DFT results

| Compound | Space group | Case | Method | Volume per atom [Å^3/atom] | lab value |
|---|---|---|---|---|---|
| Al2Ga3As5 | R3m | - | MACE-MPA-0 (machine-learned potential) | 24 | - |
| LaBi₃Fe₄O₁₂ (lanthanum bismuth iron oxide) | Pm | - | PBE+U | 12 | - |
| Ba₂Ag₂PBi | P-6m2 | -1.5% equibiaxial strain in (11-20) | PET-MAD-S 1.6 (machine-learned potential) | 29 | - |
| 21R-silicon carbide | - | +2% equibiaxial strain in (0001) | GFN1-xTB (tight binding) | 12 | unstrained SiC (P3m1): volume = 10.34 Å³/atom (diffraction) |
| Mg₃SSe₂ | I-4m2 | - | SevenNet-0 (machine-learned potential) | 26 | - |
| RuIrCo intermetallic | P3m1 | uniaxially strained by +2% along [11-20] | PET-OMat-S (machine-learned potential) | 13 | - |
| B₄NPAs₂ | Pmm2 | - | PBE+D3(BJ) | 15 | - |
| HfTiMoN₃ (hafnium titanium molybdenum nitride) | P3m1 | -3% equibiaxial strain in (11-20) | PET-OMat-S (machine-learned potential) | 10 | - |